[r2SCANh] bcc potassium: lattice constant a = 5.351 Å [measured: a = 5.225 Å]
[optB86b-vdW] ferroelectric sodium nitrite: elastic constant C33 = 69.3 GPa, elastic constant C44 = 14.0 GPa, elastic constant C66 = 8.4 GPa
[r²SCAN] alpha-strontium metasilicate (space group C2/c): cohesive energy = 6.27 eV per atom
[LAK] Mg7Si4O14(OH)2 (space group C2): lattice constant a = 10.196 Å, lattice constant b = 11.607 Å, lattice constant c = 5.669 Å, cell angle β = 126.31 degrees
[HSE06+D3] orthorhombic copper germanate: electronic permittivity = 3.43 [measured: electronic permittivity = 3 (along y)]
[revPBE+D3] tetragonal cesium superoxide (space group I4/mmm): spin moment of O = 0.32 μB
[an optimally tuned hybrid with spin-orbit coupling] In2Li2GeS6 (space group Cc), on the r2SCAN structure: computed least direct gap = 3.82 eV [measured: band gap = 3.45 eV]
[HSE] tantalum trichloride (space group C2/m): computed least direct gap = 1.42 eV
[GGA-PBEsol] YbPO4 (space group I41/amd): volume = 11.6 Å³/atom [measured: volume = 11.52 Å³/atom (diffraction)]
[revPBE+D3] vacancy-ordered double perovskite Rb2TeBr6 (space group Fm-3m): lattice constant a = 10.841 Å [measured: a = 10.713 Å (X-ray diffraction)]
[optB88-vdW] PdK2Se10 (space group Pbam): volume = 29.3 Å³/atom
[revTPSS] omeiite (OsAs2) (space group Pnnm): computed band gap = 0.69 eV [measured: optical gap = 0.9 eV (at 300 K, by optical reflection, on a polycrystal)]